DFT results

WPbCa₂O₆ [#12] by MACE-MPA-0 (machine-learned potential) => average volume per atom 15 Å³/atom
Sr₂OBr₂ [#72] by DFT-r2SCAN => average volume per atom 28 Å³/atom
ordered In₀.₅Ga₀.₅BN₂ [#121] by PET-OMat-S (machine-learned potential) => average volume per atom 9 Å³/atom
Al₂Ca₃As₄ [#15], +1.2% equibiaxial strain in (010) by DFT-r2SCAN => average volume per atom 25 Å³/atom
V₂S₅ [#11], +1% equibiaxial strain in (001) by HSE06+D3(BJ) => average volume per atom 19 Å³/atom
HgCa₂NP [#123] by DFT-r2SCAN => average volume per atom 20 Å³/atom
In2SeBrCl3 [Fmm2] by DFT-r2SCAN => average volume per atom 32 Å³/atom
AgAuZnGeTe4 [I-4] by r2SCAN0 => average volume per atom 30 Å³/atom
Ru₂LaSiAs [#107] by DFT-r2SCAN => average volume per atom 18 Å³/atom
Au₃Ca₂Sr [#123] by DFT-PBEsol => average volume per atom 24 Å³/atom
CsNO3 [R3m] by DFT-PBEsol => average volume per atom 21 Å³/atom; vs measured: CsNO3 (P31): volume 18.00 Å³/atom (diffraction)
Ag2ZnGeSe4 [I-42m] by B3PW91 => average volume per atom 25 Å³/atom